First-principles data

trigonal SnSi₅C₆ (P3m1), -4.5% uniaxial strain along [0001], other dimensions held / SevenNet-l3i5 (machine-learned potential) / energy relative to the unstrained cell: 32.20 meV/atom / uniaxial stress, positive in tension: -20.68 GPa
monoclinic HfZrO₄ (P2₁/m), +0.8% biaxial strain in the (001) plane / PBEsol / longest distance from Zr to its first shell of neighbours: 2.080 Å / strain normal to the (001) plane: -0.620 %
CoMn (Pm-3m) / WC (remark: doubtful) / mean Fermi velocity: 2.964 10⁵ m/s
fluorite-type SnO₂ (Fm-3m) / MS2 / computed band gap: 0.36 eV [observed: SnO2 (P42/mnm): band gap = 3.5 eV (n-type electrode)]
Y2Ge2Te5 (P-3m1), P-3m1 order with 29% unlike pairs / optB88-vdW / computed band gap: 0.79 eV
cubic MnCd (Pm-3m) / MACE-MPA-0 (machine-learned potential) (remark: not the ground state) / formation energy: 0.27 eV per atom
cubic Co₃Fe (Pm-3m) / PBE / bulk modulus: 201 GPa
zincblende GaP (F-43m) / PBE0 / computed smallest direct gap: 3.099 eV [observed: smallest direct gap = 2.78 eV (298 K, at zone centre)]
orthorhombic AuAg₉In₂ (Cmmm), +1.2% biaxial strain in the (001) plane / PBE / density of states within about 0.4 eV of the Fermi level: 0.298 states/eV per atom / mean in-plane stress, positive in tension: 0.562 GPa
LaYO3 (R3c) / PBE / computed smallest direct gap: 4.541 eV
InTe, sheet, -2% biaxial strain in its plane / PBE / mean distance to the nearest neighbour: 2.838 Å / height between the outermost atoms: 5.687 Å / shortest distance from In to its first shell of neighbours: 2.814 Å / longest distance from In to its first shell of neighbours: 2.862 Å
L12 ScGa₃ (Pm-3m) / r2SCAN+rVV10 / volume: 16.7 Å³ per atom [observed: volume = 17.17 Å³/atom (diffraction)]